DFT results

## Ca6GeO2Si (Fm-3m)
LDA results
volume: 19.5 A^3/atom

## MoIr2Cu (P4/mmm)
HSE06 results
volume: 13.8 A^3/atom

## AgPd5Al4 (P4/mmm)
PBEsol results
volume: 14.4 A^3/atom

## As2In4PSb (P-4m2)
GFN1-xTB (tight binding) results
volume: 29.2 A^3/atom

## CSi6Sn (Pm), -1.5% biaxial strain in the (100) plane
PET-OMat-S (machine-learned potential) results
volume: 18.3 A^3/atom

## S3Se3Te2W4 (P1)
HSE06+D3(BJ) results
volume: 19.2 A^3/atom

## B6NbSc2 (P6/mmm)
TM results
volume: 9.5 A^3/atom

## MoRu2Ni2 (I4mm)
PET-OMat-S (machine-learned potential) results
volume: 13.0 A^3/atom

## Au3Cu (Pm-3m), +1% biaxial strain in the (110) plane
HSE06 results
volume: 16.4 A^3/atom
experiment: unstrained Au3Cu (Pm-3m): volume 15.58 Å³/atom (diffraction)

## Ge2Si3Sn5 (R3m), at 1 GPa
GFN1-xTB (tight binding) results
volume: 27.0 A^3/atom

## C15 HfV2 (Fd-3m)
r2SCAN results
volume: 16.1 A^3/atom
experiment: volume 16.54 Å³/atom (diffraction)

## F6GaInKNa (F-43m)
PBEsol results
volume: 14.5 A^3/atom

## IrLaSi (P4/nmm)
r2SCAN results
volume: 22.1 A^3/atom
experiment: IrLaSi (P213): volume 21.47 Å³/atom (diffraction)

## Ag4O3 (I4_1/amd)
HISS results
volume: 16.2 A^3/atom

## F7KY2 (Cmmm)
LDA results
volume: 15.9 A^3/atom

## Pt3Ru (Pm-3m)
PBEsol results
volume: 14.6 A^3/atom

## Ga4InP5 (R3m), +1% uniaxial strain along [0001]
SG4 results
volume: 21.1 A^3/atom

## AsCaN4P (Cc)
BEEF-vdW results
volume: 13.1 A^3/atom

## AlBiO3 (P4mm), at 20 GPa
mBEEF results
volume: 10.0 A^3/atom

## GeK2MgO4 (I-4)
r2SCAN+D3(BJ)-ATM results
volume: 15.2 A^3/atom

## CdCu2Se5Zn2 (R3m)
r2SCAN results
volume: 22.7 A^3/atom

## AsBe2Na2P (C2/m)
SCAN results
volume: 17.7 A^3/atom

## InGa5As3Sb3 (P3m1)
r2SCAN50 results
volume: 25.8 A^3/atom

## AlB2-type B2Mg
PET-OMAD-S (machine-learned potential) results
volume: 9.5 A^3/atom
experiment: volume 9.68 Å³/atom (diffraction)